Simulation summary

At the GGA-PBEsol level, Zn2ZrTi (space group P4mm) (remark: without LO-TO splitting) shows a highest zone-center phonon frequency of 242 cm-1. According to SevenNet-l3i5 (machine-learned potential), famatinite (Cu3SbS4) (+2% uniaxial strain along [100], other dimensions held) (remark: without LO-TO splitting) has a highest zone-center phonon frequency of 294 cm-1. In experiments on Cu3SbS4 (I-42m), the highest zone-centre phonon is 340 cm⁻¹ (nanostructure, micro-Raman). According to GGA-PBEsol, GaAl2BN4 (space group I-42m, tetragonal) (remark: without LO-TO splitting) has a highest zone-center phonon frequency of 809 cm-1. According to GGA-PBEsol, AlRh2NiC (space group P4/mmm, tetragonal) (remark: without LO-TO splitting) has a highest zone-center phonon frequency of 598 cm-1. At the HSE level, CoPdP (space group P4/nmm, tetragonal) (remark: without LO-TO splitting) shows a highest zone-center phonon frequency of 462 cm-1. At the HSE level, Hf3SnO8 (space group C2/m, monoclinic) (remark: without LO-TO splitting) shows a highest zone-center phonon frequency of 793 cm-1. According to HSEsol, Fe2Co3Si (space group P-3m1, trigonal) (remark: without LO-TO splitting) has a highest zone-center phonon frequency of 330 cm-1. According to GGA-PBEsol, pyrochlore Lu2V2O7 (space group Fd-3m) (-1.2% uniaxial strain along [110]) (remark: without LO-TO splitting) has a highest zone-center phonon frequency of 666 cm-1. At the GGA-PBEsol level, LaLuO3 (space group Pnma, orthorhombic) (+2% uniaxial strain along [100], other dimensions held) (remark: without LO-TO splitting) shows a highest zone-center phonon frequency of 602 cm-1. At the r²SCAN level, rhombohedral BaTiO3 (+3% biaxial strain in the (10-10) plane) (remark: without LO-TO splitting) shows a highest zone-center phonon frequency of 574 cm-1. When unstrained BaTiO3 (R3m) is measured, the highest zone-centre phonon is 522 cm⁻¹ (single crystal, Raman scattering). At the Stillinger-Weber (force field) level, CdHg4SeTe4 (space group R3m, rhombohedral) (+1.5% biaxial strain in the (11-20) plane) (remark: without LO-TO splitting) shows a highest zone-center phonon frequency of 215 cm-1. At the GGA-PBEsol level, MgSiO3 (space group C2/m, monoclinic) (remark: without LO-TO splitting) shows a highest zone-center phonon frequency of 1025 cm-1. Experiment gives MgSiO3 (R-3) a highest zone-centre phonon of 802 cm⁻¹ (powder, 293 K, Raman spectroscopy).